DFT results

| Compound | Symmetry | Theory | Average volume per atom [Å3/atom] | lab value |
|---|---|---|---|---|
| Li2HfTeO6 | R3 | r²SCAN | 11 | - |
| AlCo2B2 | Cmmm | GGA-PBEsol | 9 | - |
| La3In4Ge | I4/mcm | r²SCAN | 29 | - |
| Er4Pb4SrSe11 | C2/m | GGA-PBEsol | 27 | - |
| Cu3K2S3 | P-62m | r²SCAN | 24 | - |
| Ni2Ca3BN4 | P-4m2 | r²SCAN | 14 | - |
| RhLaP | P63/mmc | GGA-PBE | 21 | - |
| AuSrGe | P-6m2 | r²SCAN | 25 | - |
| CdTcZr2 | P4/mmm | r²SCAN | 20 | - |
| RuLuB2 | Pnma | r²SCAN | 12 | volume 11.93 Å³/atom (diffraction) |
| TiHf5Ba6O18 | P-3m1 | r²SCAN | 14 | - |
| BiAgBa | P63/mmc | r²SCAN | 34 | volume 32.17 Å³/atom (293 K, diffraction) |